{"compound": "ordered Hf0.25Ti0.25Zr0.5S2", "space_group": "C222", "system": "(100)-plane biaxial strain: +1.5%", "method": "GFN1-xTB (tight binding)", "V/N [A^3/atom]": 24}
{"compound": "D022 TiAl3", "method": "EAM (force field)", "remark": "doubtful: it relaxed to a cell whose proportions differ from the given one's by over 8%", "V/N [A^3/atom]": 17}
{"compound": "Bi-V", "experimental value": "Bi (R-3m): volume = 35.38 Å³/atom (diffraction)", "method": "MACE-MPA-0 (machine-learned potential)", "V/N [A^3/atom]": 31}
{"compound": "matlockite-type BaFI", "experimental value": "volume = 28.74 Å³/atom (diffraction)", "method": "PW91", "V/N [A^3/atom]": 30}
{"compound": "Mg2SnSe2Te", "space_group": "P3m1", "system": "at p = 1.5 GPa", "method": "vdW-DF2", "V/N [A^3/atom]": 27}
{"compound": "K2AuGaI6", "space_group": "P4/mmm", "method": "PBE", "V/N [A^3/atom]": 39}
{"compound": "ordered Zr0.5Hf0.5SnO4", "space_group": "I-4", "method": "SevenNet-0 (machine-learned potential)", "V/N [A^3/atom]": 12}
{"compound": "Rb2YAuCl6", "space_group": "Fm-3m", "method": "PBE", "V/N [A^3/atom]": 31}
{"compound": "Ruddlesden-Popper Ba3Zr2S7", "space_group": "I4/mmm", "experimental value": "volume = 26.55 Å³/atom (295 K, diffraction)", "method": "PET-MAD-S 1.6 (machine-learned potential)", "V/N [A^3/atom]": 27}
{"compound": "ordered Ta0.5Nb0.5C", "space_group": "P-6m2", "method": "SevenNet-0 (machine-learned potential)", "V/N [A^3/atom]": 13}
{"compound": "Hg3SSe2", "space_group": "I-4m2", "method": "PBE", "V/N [A^3/atom]": 30}
{"compound": "ordered Sr0.5Ba0.5ZrO3", "space_group": "P4/mmm", "method": "PET-OMat-S (machine-learned potential)", "V/N [A^3/atom]": 15}
{"compound": "ordered Hf0.25Zr0.5Ti0.25Se2", "space_group": "R3m", "system": "at p = 6 GPa", "method": "MACE-MPA-0 (machine-learned potential)", "V/N [A^3/atom]": 20}
{"compound": "GeO2", "space_group": "P41212", "experimental value": "GeO2 (P42/mnm): volume = 9.20 Å³/atom (diffraction)", "method": "LDA", "V/N [A^3/atom]": 14}
{"compound": "NaSb", "space_group": "Fd-3m", "experimental value": "NaSb (P21/c): volume = 29.80 Å³/atom (diffraction)", "method": "PET-OMat-S (machine-learned potential)", "V/N [A^3/atom]": 28}
{"compound": "HfSiS", "space_group": "P4/nmm", "system": "(001)-plane biaxial strain: +1%", "experimental value": "unstrained HfSiS (P4/nmm): volume = 16.52 Å³/atom (diffraction)", "method": "PBEsol", "V/N [A^3/atom]": 16}